First-principles data

| compound | symmetry | case | experiment | functional | remark | result |
|---|---|---|---|---|---|---|
| GeO4Si | Cc | - | - | PET-MAD-S 1.6 (machine-learned potential) | - | V/N 14.7 A^3/atom |
| InO4ScZn | R3m | - | - | r2SCAN+rVV10 | - | me* 0.28 m₀ |
| perite (BiClO2Pb) | - | - | volume = 19.49 Å³/atom (diffraction) | PET-MAD-S 1.6 (machine-learned potential) | - | V/N 19.8 A^3/atom |
| D022 titanium trialuminide | - | uniaxial strain ∥ [110]: -2.4% | - | r2SCAN | - | electronic density of states near the Fermi level (within about 0.2 eV) 0.380 states/eV per atom; average Fermi velocity 5.231 10⁵ m/s; ΔE vs. the undeformed cell 8.613 meV per atom; σ (uniaxial, tension positive) -7.504 GPa |
| NbSnSe4 | P2/m | on the lattice of NbSnS4 | - | PBE+D3(BJ) | - | electronic density of states near the Fermi level (within about 0.2 eV) 0.405 states/eV per atom |
| Ge3Mo10Si3 | Fmm2 | - | - | PBE | - | V/N 14.8 A^3/atom |
| MoO12W3 | Pmm2 | +2.25% equibiaxial strain in (001) | - | PBE | - | distance from W to its farthest first-shell neighbor 1.946 Å; strain perpendicular to the (001) plane -1.993 % |
| Bi2GaInO6 | P-6m2 | pressurized to 6 GPa | - | PBEsol | - | me* 0.37 m₀ |
| BrPZn2 | - | free-standing 2D crystal | - | HSE06@PBE | doubtful | electron affinity χ 3.60 eV |
| Mn2STe | P3m1 | - | - | PBEsol | not the ground state | V/N 25.1 A^3/atom |
| GePb | P6_3/mmc | - | - | PBEsol | - | V/N 25.5 A^3/atom |
| Mo2S6V | - | free-standing 2D crystal, fixed VSn2S6 cell | - | PBE | - | mean nearest-neighbor separation 2.426 Å; thickness excluding van der Waals radii 3.224 Å; Mo-site bond length averaged over the 6 nearest neighbours 2.503 Å |
| Ge3Si | P-3m1 | +1% biaxial strain in the (11-20) plane | - | LDA | - | min. optical phonon freq. at Γ (imag. as negative) 50.79 cm⁻¹ |
| AlGaN2 | P3m1 | - | - | PBE+D3(BJ) | - | harmonic average of the effective mass of holes over crystal directions 0.692 m₀ |
| NiAs-type MoN | P63/mmc | +3% biaxial strain in the (0001) plane | unstrained MoN (phase not stated): band gap = 0 eV (a metal, no gap) | vdW-DF-cx | - | computed energy gap 0.00 eV |
| Bi2O6PbSn | R32 | - | - | PBEsol | - | V/N 16.6 A^3/atom |